CuIn$_2$AsTe$_2$ [I$\bar{4}$m2], temperature: 300
functional: Boltzmann equation in r2SCAN
remark: without scattering by electrons
mean lattice thermal conductivity at 300 K by the Boltzmann equation in r2SCAN: 8.75 W/(m K)
lattice thermal conductivity in its worst direction at 300 K by the Boltzmann equation in r2SCAN: 6.75 W/(m K)
ratio of the best direction's lattice thermal conductivity to the worst's at 300 K by the Boltzmann equation in r2SCAN: 1.44

AgSbSe [Pnma], temperature: 300
functional: Boltzmann equation in r2SCAN
mean lattice thermal conductivity at 300 K by the Boltzmann equation in r2SCAN: 0.82 W/(m K)
mean width of the phonons, as a share of their frequency, at 300 K by the Boltzmann equation in r2SCAN: 5.76 %
share of the lattice thermal conductivity that is tunnelling between modes at 300 K by the Boltzmann equation in r2SCAN: 11.12 %

Hg$_2$GeTe$_4$ [I$\bar{4}$], temperature: 300
functional: Boltzmann equation in r2SCAN+rVV10
mean lattice thermal conductivity at 300 K by the Boltzmann equation in r2SCAN: 1.09 W/(m K)
lattice thermal conductivity in its worst direction at 300 K by the Boltzmann equation in r2SCAN: 0.79 W/(m K)
ratio of the best direction's lattice thermal conductivity to the worst's at 300 K by the Boltzmann equation in r2SCAN: 1.57
mean width of the phonons, as a share of their frequency, at 300 K by the Boltzmann equation in r2SCAN: 2.60 %
share of the lattice thermal conductivity that is tunnelling between modes at 300 K by the Boltzmann equation in r2SCAN: 5.00 %
measured: thermal conductivity = 1 W/(m K) (polycrystal, 323 K, less the electrons' part)

Y3Cu3Sb4 [I-43d], temperature: 300
functional: Boltzmann equation in r2SCAN+rVV10
mean lattice thermal conductivity at 300 K by the Boltzmann equation in r2SCAN: 2.82 W/(m K)
lattice thermal conductivity in its worst direction at 300 K by the Boltzmann equation in r2SCAN: 2.82 W/(m K)
ratio of the best direction's lattice thermal conductivity to the worst's at 300 K by the Boltzmann equation in r2SCAN: 1.00
mean width of the phonons, as a share of their frequency, at 300 K by the Boltzmann equation in r2SCAN: 0.93 %
share of the lattice thermal conductivity that is tunnelling between modes at 300 K by the Boltzmann equation in r2SCAN: 8.36 %
measured: thermal conductivity = 3.8 W/(m K) (300 K, less the electrons' part)

AgGaTe2 [I-42d], temperature: 300
functional: Boltzmann equation in r2SCAN
mean lattice thermal conductivity at 300 K by the Boltzmann equation in r2SCAN: 1.73 W/(m K)
lattice thermal conductivity in its worst direction at 300 K by the Boltzmann equation in r2SCAN: 1.73 W/(m K)
ratio of the best direction's lattice thermal conductivity to the worst's at 300 K by the Boltzmann equation in r2SCAN: 1.00
mean width of the phonons, as a share of their frequency, at 300 K by the Boltzmann equation in r2SCAN: 3.09 %
share of the lattice thermal conductivity that is tunnelling between modes at 300 K by the Boltzmann equation in r2SCAN: 4.90 %
measured: thermal conductivity = 1 W/(m K) (chalcopyrite, 300 K)

K2NiF4-type Sr$_2$MnO$_4$, temperature: 300
functional: Boltzmann equation in r2SCAN
remark: without scattering by spins
mean lattice thermal conductivity at 300 K by the Boltzmann equation in r2SCAN: 10.64 W/(m K)
lattice thermal conductivity in its worst direction at 300 K by the Boltzmann equation in r2SCAN: 7.84 W/(m K)
ratio of the best direction's lattice thermal conductivity to the worst's at 300 K by the Boltzmann equation in r2SCAN: 1.54

NaInSn$_2$ [P2$_1$2$_1$2$_1$], temperature: 300
functional: Boltzmann equation in r2SCAN
mean lattice thermal conductivity at 300 K by the Boltzmann equation in r2SCAN: 0.85 W/(m K)
lattice thermal conductivity in its worst direction at 300 K by the Boltzmann equation in r2SCAN: 0.74 W/(m K)
ratio of the best direction's lattice thermal conductivity to the worst's at 300 K by the Boltzmann equation in r2SCAN: 1.42
mean width of the phonons, as a share of their frequency, at 300 K by the Boltzmann equation in r2SCAN: 4.18 %
share of the lattice thermal conductivity that is tunnelling between modes at 300 K by the Boltzmann equation in r2SCAN: 15.58 %